Computed values

Formula & Symmetry & Method & Result & expt. \\
\hline
Sc4PTe2S & P2/m & r2SCAN meta-GGA & nearest-neighbour bond length d(Sc–P) 2.59 angstrom; nearest-neighbour bond length d(Sc–S) 2.63 angstrom; nearest-neighbour bond length d(Sc–Te) 2.96 angstrom & - \\
B2 WMo & - & r2SCAN meta-GGA & interband imaginary permittivity ε″ at 3 eV 25; interband imaginary permittivity ε″ at 5 eV 26 & - \\
MgWRu2 & #225 & r2SCAN meta-GGA & nearest-neighbour bond length d(Mg–Ru) 2.66 angstrom; nearest-neighbour bond length d(W–Ru) 2.66 angstrom & - \\
Ta2Nb2Pd & #69 & r2SCAN meta-GGA & unscreened Drude plasma frequency ħω_p 5.57 eV; minimum Drude plasma frequency over polarization directions 4.41 eV; ħω of the lowest plasmon 14.06 eV; quasi-static Q_LSPR (−ε1/ε2) at 633 nm 0.35; fraction of incident sunlight absorbed by an opaque specimen 33 %; light transmittance τv of a 10 nm layer 22 % & - \\
SrIrGa & #129 & r2SCAN meta-GGA & Ir 5d orbital occupancy per atom 8.2; occupied Ir 5d band center relative to the Fermi level -2.60 eV; Ga 4s orbital occupancy per atom 1.4; occupied Ga 4s band center relative to the Fermi level -6.58 eV; Ga 4p orbital occupancy per atom 2.6; occupied Ga 4p band center relative to the Fermi level -2.68 eV & - \\
BaCuSbSe3 & #55 & r²SCAN+rVV10 shifted to the HSE06 gap & calculated blueshift of the absorption onset from the bandgap 0.33 eV; direct absorption onset at α = 10 μm⁻¹ 2.38 eV; linear absorption coefficient (direct transitions, 589 nm) 3.0 per μm; limiting efficiency of a 0.5-micrometre-thick solar cell based on the direct absorption spectrum 20.7 % & - \\
GaTeI7 & #7 & r²SCAN+rVV10 & calculated smallest direct band-gap energy Eg,dir 2.04 eV; calculated Eg^SOC 1.69 eV & - \\
CsTl5Bi2 & #71 & r²SCAN+rVV10 & Bi quadrupolar coupling constant CQ (absolute value) 196 MHz; highest NQR transition frequency for Bi 30.8 MHz & - \\
CrCoRu2 & #123 & r2SCAN meta-GGA & hyperbolic spectral bandwidth Δ(ħω) 0.00 eV; average interband contribution to Im(ε) in the 800–2500 nm range 63 & - \\
La2Al7 & P-3m1 & r2SCAN meta-GGA & La 5d orbital occupancy per atom 2.4; occupied La 5d band center relative to the Fermi level -2.31 eV; La 4f orbital occupancy per atom 0.2; occupied La 4f band center relative to the Fermi level -1.50 eV; Al 3p orbital occupancy per atom 2.1; occupied Al 3p band center relative to the Fermi level -3.22 eV & - \\
C7H7BO3 & #9 & r²SCAN+rVV10 & main component Vzz of the EFG tensor at B 3.08 ×10²¹ V/m²; EFG asymmetry (B) 0.31; B quadrupolar coupling constant CQ (absolute value) 3.02 MHz; highest NQR transition frequency for B 1.53 MHz & - \\
MgNb2O6 & #60 & GW (G0W0@r²SCAN) & calculated smallest direct band-gap energy Eg,dir 5.56 eV; Z factor at the valence band edge 0.75; spectral weight of the quasiparticle peak at the CBM 0.79; calculated Eg^SOC 5.56 eV; calculated min. direct gap (incl. SOC) 5.56 eV & optical gap 4.2 eV (single crystal, 15 K, optical absorption edge) \\
Ca2MgPd2Ga5 & #127 & r2SCAN meta-GGA & main component Vzz of the EFG tensor at Ca -3.75 ×10²¹ V/m²; EFG asymmetry (Ca) 0.32; Ca quadrupolar coupling constant CQ (absolute value) 3.70 MHz; highest NQR transition frequency for Ca 0.784 MHz; main component Vzz of the EFG tensor at Mg -0.57 ×10²¹ V/m²; EFG asymmetry (Mg) 0.00 & - \\
Tl2Ba4O6(CO3) & #8 & r²SCAN shifted to the HSE06 gap & direct absorption onset at α = 1 μm⁻¹ 3.39 eV; calculated blueshift of the absorption onset from the bandgap 0.68 eV; direct absorption onset at α = 10 μm⁻¹ 3.66 eV; linear absorption coefficient (direct transitions, 589 nm) 0.00 per μm; limiting efficiency of a 0.5-micrometre-thick solar cell based on the direct absorption spectrum 1.3 % & - \\
Y2IrPdGa4 & #38 & r2SCAN meta-GGA & Bader partial charge averaged over Y sites 1.71 e; Bader partial charge averaged over Ir sites -1.68 e; Bader partial charge averaged over Pd sites -1.21 e; Bader partial charge averaged over Ga sites -0.13 e & - \\
Hf2Pt2InSb & I-42d & r2SCAN meta-GGA & V/N 21.3 Å³/atom & - \\